First-principles data

- CoAl2TeO8 [Cmmm]: DFT-HSE06 net magnetic moment 0.08 μB/atom
- double perovskite lanthanum cobalt manganese oxide [P2$_1$/c]: SOGGA net magnetic moment 0.60 μB/atom; vs lab value: saturation moment per atom 0.568 μB (powder, 5 K, vibrating-sample magnetometry at 5 T)
- UPt [R-3m]: DFT-r2SCAN net magnetic moment 0.93 μB/atom; vs lab value: UPt (CrB type, Cmcm): saturation moment per atom 0.113 μB
- Fe$_4$Ir, (110) film, slab thickness ca. 9 Å, Miller indices {310} referred to the underlying cubic lattice: DFT-PBEsol net magnetic moment 2.22 μB/atom
- F$_6$MoNa [Fm-3m], (001) facet, slab thickness = 4.2 Å: SCAN+rVV10 net magnetic moment 0.12 μB/atom
- gadolinium chromate(V), (110) film, ~10 Å thick: DFT-PBEsol net magnetic moment 1.33 μB/atom
- CoCu$_2$Sc$_3$ [P4/mmm]: DFT-PBEsol net magnetic moment 0.07 μB/atom
- CoO$_6$Pt$_2$ [P-31m]: DFT-r2SCAN net magnetic moment 0.56 μB/atom
- CoSb$_2$Sm [P4/nmm]: PBEsol+U net magnetic moment 1.65 μB/atom
- Co$_2$FeNi$_2$ [I4mm]: DFT-r2SCAN net magnetic moment 1.55 μB/atom
- MnNi3Ga2 [P-3m1], (10-10) surface, 14.0 Å film: DFT-HSE06 net magnetic moment 0.83 μB/atom
- TaMnNi5Rh [Pmmm]: DFT-r2SCAN net magnetic moment 0.67 μB/atom
- CoNi$_5$Pt$_6$ [Cmmm], (010) facet, slab thickness = 11.4 Å: DFT-r2SCAN net magnetic moment 0.75 μB/atom
- Cu2Ge3O8 [C2/m], (100) surface, 14.4 Å film: DFT-HSE06 (remark: not the ground state) net magnetic moment 0.15 μB/atom
- FeNi$_3$Pd [P-1], (001) facet, slab thickness = 10.7 Å: DFT-HSE06 net magnetic moment 1.26 μB/atom
- Ge$_2$Rh$_2$U [P4/nmm], (100) facet, slab thickness = 4.1 Å: DFT-HSE06 (remark: not the ground state) net magnetic moment 0.44 μB/atom
- L21 AlCo$_2$Zr, (110) facet, slab thickness = 6.4 Å: DFT-HSE06 net magnetic moment 0.52 μB/atom
- Co2Al3 [R-3m], (10-11) surface, 9.4 Å film: HSE12 net magnetic moment 0.57 μB/atom
- CaFeO3 [Pnma], (100) surface, 10.5 Å film: r2SCAN+rVV10 net magnetic moment 0.80 μB/atom
- full-Heusler Co$_2$GeTi, (110) facet, slab thickness = 6.1 Å: DFT-PBEsol net magnetic moment 0.04 μB/atom
- 2H-vanadium(IV) selenide, sheet, 2 ML: HSE03 net magnetic moment 0.33 μB/atom
- Rh3Ni [Pm-3m], (111) surface, 6.4 Å film: DFT-PBEsol net magnetic moment 0.52 μB/atom
- F$_2$NiPt [R-3m], (11-20) facet, slab thickness = 7.0 Å: DFT-r2SCAN (remark: doubtful) net magnetic moment 0.70 μB/atom
- FeSe$_2$Tl [C2/m], (100) facet, slab thickness = 5.1 Å: DFT-PBEsol net magnetic moment 0.19 μB/atom
- CoF$_4$Rb$_2$ [I4/mmm]: DFT-PBEsol net magnetic moment 0.43 μB/atom
- Au$_4$ScV [P4/mmm], (101) facet, slab thickness = 12.8 Å: DFT-r2SCAN net magnetic moment 0.44 μB/atom
- CoF$_6$Sn [R-3]: DFT-PBEsol net magnetic moment 0.38 μB/atom
- Mn$_2$NiO$_8$ [P-3], sheet, 3 ML: DFT (LDA) net magnetic moment 0.18 μB/atom
- CsYMnBr6 [P312], (11-20) surface, 10.5 Å film: HISS net magnetic moment 0.56 μB/atom
- CuGeU [P-6m2], (11-20) facet, slab thickness = 6.1 Å: DFT-HSE06 net magnetic moment 1.03 μB/atom
- Co$_2$Pt [Pnma]: PBEsol+SOC net magnetic moment 1.29 μB/atom
- Co$_3$Fe$_5$Pd$_2$ [P4/mmm], (101) facet, slab thickness = 10.8 Å: DFT-PBEsol net magnetic moment 2.02 μB/atom